Crystal	Space group	System	Theory	Remark	Result	measured
CaFeOS	P2_1, no. 4	ε_biax = -2.4% in the (100) plane	HISS	-	magnetic moment 0.00 μB per atom	-
In5GaP4Sb2	C222, no. 21	under uniaxial strain of +1% in the [010] direction, other dimensions fixed	MACE-MPA-0 (machine-learned potential)	without LO-TO splitting	highest optical phonon frequency at Γ 302 cm⁻¹	-
LaPtCu2	R3m, no. 160	-	PET-OMat-S (machine-learned potential)	-	compression modulus 80 GPa	-
AlIn3P4	P-43m	-3% uniaxial strain along [111]	DFT (PBEsol)	without LO-TO splitting	highest optical phonon frequency at Γ 413 cm⁻¹	-
As2Se3	C2/m, no. 12	-1% [010] uniaxial strain	HSE06+D3(BJ)	-	lowest optical phonon frequency at Γ (imaginary shown as negative) 52.95 cm⁻¹	-
Al2GaAs3	R3, no. 146	-	DFT (PBEsol)	-	average volume per atom 22.8 A^3/atom	-
Ba4Te3O	Pm-3m	-	PET-MAD-S 1.6 (machine-learned potential)	doubtful: the cell and its end members may not have kept one structure	mixing energy relative to BaO and BaTe in the Fm-3m structure 330.2 meV/atom	-
ZrCuGa2	P4/mmm, no. 123	at a pressure of 1.5 GPa	DFT-LDA	-	average volume per atom 15.1 A^3/atom	-
AlNbO4	Cmmm	-1.5% uniaxial strain along [100]	DFT-LDA	-	theoretical Eg 1.47 eV	-
YTi3	P6_3/mmc, no. 194	-	DFT (PBEsol)	-	phonon-induced electrical resistivity parallel to the basal plane at room temperature 61.95 μΩ·cm; ρc (phonon-limited, 300 K) 104.1 μΩ·cm; electron-phonon coupling constant λ 0.555; mean free path le of conduction electrons at room temperature 3.255 nm	-
ordered In0.4Al0.6P	I-4m2, no. 119	at a pressure of 1 GPa	MACE-MPA-0+D3(BJ) (machine-learned potential)	-	average volume per atom 22.1 A^3/atom	-
Pb3Ge4	R-3m, no. 166	-	DFT (PBEsol)	-	lowest optical phonon frequency at Γ (imaginary shown as negative) 16.98 cm⁻¹	-
L21 TiPd2In	-	-	BEEF-vdW	-	C44 62.30 GPa; ν (Hill average) 0.392	-
Cr2Ru3Ir3	Fmmm, no. 69	-	r2SCAN meta-GGA	doubtful	E_form -0.10 eV/atom	-
GeO2	I-42d, no. 122	-	r2SCAN meta-GGA	-	one-third of the trace of the high-frequency dielectric tensor 2.624; n_avg (long-wavelength limit, mean over directions) 1.620; birefringence n∥ − n⊥ relative to the optic axis 0.009	GeO2 (P42/mnm): electronic permittivity 4.1 (in the basal plane); GeO2 (hexagonal, P3121): size of the birefringence 0.04; GeO2 (quartz, P3121): refractive index 1.735
Ti4As5	I4/m	-	DFT (PBEsol)	-	lowest optical phonon frequency at Γ (imaginary shown as negative) 96.13 cm⁻¹	-